First-principles data

crystal	symmetry	case	theory	remark	result	lab value
NbTa₂N₃	No. 38	-	r2SCAN	-	near-Fermi-level density of states (DOS, window half-width ≈ 0.4 eV) 0.062 states/eV per atom	-
SnGe₄	No. 160	-	PBEsol	metallic, and in good metals electrons carry most of the heat; the lattice part leaves out scattering by electrons, so may be too high	frequency of the lowest Γ-point optical mode (negative values denote imaginary frequencies) 36.13 cm^-1; lattice thermal conductivity at 300 K, averaged over x, y and z 19.25 W/mK; lattice thermal conductivity perpendicular to the c axis at 300 K 21.34 W/mK; c-axis lattice thermal conductivity at 300 K 15.08 W/mK; average κL at 300 K (isotopically pure) 20.82 W/mK	-
Sn₂InNi₃	No. 191	-	PBEsol	-	out-of-plane (c-axis) ρλ product 9.709 10⁻¹⁶ Ω m²; Poisson's ratio νH in the Hill approximation 0.300; longitudinal sound velocity vl (polycrystalline) 4.860 km s⁻¹; transverse wave speed cT in a polycrystalline solid 2.596 km s⁻¹; θD from elastic constants 337.2 K	-
HfTlS₂Cl	No. 11	+3% uniaxial strain along [010]	r2SCAN	-	longest S–neighbour distance in the first coordination sphere 2.629 angstrom; average transverse strain -0.785 %	-
AlGaBaSe₄	No. 125	-	MACE-MPA-0 (machine-learned potential)	-	average volume per atom 30 Å^3/atom	-
BeHg3S4	I-42m	+1% biaxial strain in the (001) plane	HLE16	-	calculated VBM–CBM gap 1.5 eV	-
Cd₃Be₂Te₅	No. 119	-	PBEsol	without LO-TO splitting	top zone-centre optical mode 443 cm^-1	-
Zr₂Hf₂S₅Te₃	No. 6	-	LDA	-	formation energy from the elements -1.5 eV/atom	-
Al4As2PSb	I-4	-	HSE06	-	formation energy from the elements -0.5 eV/atom	-
LaPtSn2Si	I4mm	-	PBEsol+U+SOC	-	near-Fermi-level density of states (DOS, window half-width ≈ 0.2 eV) 0.312 states/eV per atom	-
Mo₂LaSi₂N	No. 139	-	PBEsol+DMFT	-	largest paramagnetic-state d-shell local moment at long times 0.082 Bohr magnetons; largest equal-time local magnetic moment of any d shell 1.733 Bohr magnetons; mass enhancement m*/m 1.120	-
In₄Ca₂S₅O₃	No. 8	-	r²SCAN+D3(BJ)-ATM	-	mean high-frequency relative permittivity 5.297; directionally averaged long-wavelength refractive index 2.302	-
CrAs2	Pnnm	-	SevenNet-0 (machine-learned potential)	not the ground state; doubtful: it relaxed to a cell whose proportions differ from the given one's by over 8%	isotropic shear modulus μ (Hill approximation) 40.61 GPa; polycrystalline Young's modulus (Hill) 110.1 GPa; Poisson's ratio νH in the Hill approximation 0.355; longitudinal sound velocity vl (polycrystalline) 5.228 km s⁻¹; transverse wave speed cT in a polycrystalline solid 2.476 km s⁻¹; θD from elastic constants 323.4 K	-
AgHg2GaTe4	I-42m	-	LDA	-	frequency of the lowest Γ-point optical mode (negative values denote imaginary frequencies) 18.41 cm^-1	-
CrB-type YSi	-	-	PBEsol	-	average volume per atom 21 Å^3/atom	-
Ag₃SO₄F	No. 215	-	PBEsol	-	formation energy from the elements -0.9 eV/atom	-
scheelite-type VLuO₄	-	+1% biaxial strain in the (110) plane	PBEsol	-	strain energy per atom 1.581 meV per atom; average in-plane stress (σxx + σyy)/2 (tensile > 0) 2.272 GPa	-
Sr2RuZnO6	I4/m	-	PBEsol+SOC	-	near-Fermi-level density of states (DOS, window half-width ≈ 0.2 eV) 0.432 states/eV per atom; largest local magnetic moment (spin contribution) 1.224 Bohr magnetons; maximum absolute local orbital moment 0.059 Bohr magnetons	-
NaLa2FeO6	R-3	-	HSE06	-	largest local magnetic moment (spin contribution) 2.750 Bohr magnetons	-
In₄Sb₃Se	No. 121	-	SevenNet-0 (machine-learned potential)	-	elastic constant C44 8.87 GPa; Poisson's ratio νH in the Hill approximation 0.383; longitudinal sound velocity vl (polycrystalline) 2.921 km s⁻¹; transverse wave speed cT in a polycrystalline solid 1.273 km s⁻¹; θD from elastic constants 129.4 K	-
NiCo₃Si₈	No. 221	+4.5% biaxial strain in the (110) plane	HISS	-	average volume per atom 13 Å^3/atom	-
SnAgSb	No. 216	-	PBEsol+D3(BJ)	-	average volume per atom 24 Å^3/atom	-
A15 Nb3Si	Pm-3n	+2% biaxial strain in the (001) plane	MS2	-	near-Fermi-level density of states (DOS, window half-width ≈ 0.2 eV) 1.282 states/eV per atom	-
PbCs₂Cl₆	No. 164	-	PBEsol	-	elastic constant C33 14.82 GPa; elastic constant C44 1.89 GPa; Poisson's ratio νH in the Hill approximation 0.314; longitudinal sound velocity vl (polycrystalline) 2.062 km s⁻¹; transverse wave speed cT in a polycrystalline solid 1.074 km s⁻¹; θD from elastic constants 113.5 K	-
AuSeH	No. 2	-	HSE06+D3(BJ)	-	frequency of the lowest Γ-point optical mode (negative values denote imaginary frequencies) -35.58 cm^-1	-
NiFe₅	No. 123	+3% uniaxial strain along [001]	PET-OMat-S (machine-learned potential)	not the ground state	average volume per atom 12 Å^3/atom	-
SiO₂	No. 20	+4.5% uniaxial strain along [001]	PBEsol	without LO-TO splitting	top zone-centre optical mode 1216 cm^-1	unstrained SiO2 (rutile (stishovite), P42/mnm): highest zone-centre phonon = 967 cm⁻¹ (Raman scattering)
La₃Sb₂S	No. 164	-	MACE-MPA-0 (machine-learned potential)	-	frequency of the lowest Γ-point optical mode (negative values denote imaginary frequencies) 65.73 cm^-1	-
AlMg₂AgS₄	No. 121	-	PET-MAD-S 1.6 (machine-learned potential)	-	average volume per atom 22 Å^3/atom	-
CaInAlGe2	P3m1	-	PBEsol	-	average volume per atom 23 Å^3/atom	-
VMoHfN₃	No. 44	-	r2SCAN	-	formation energy from the elements -1.1 eV/atom	-
MoF5	C2/c	-	r²SCAN+rVV10	-	formation energy from the elements -2.6 eV/atom	MoF5 (C2/m): formation enthalpy = -1387 kJ/mol (alkaline hydrolysis calorimetry)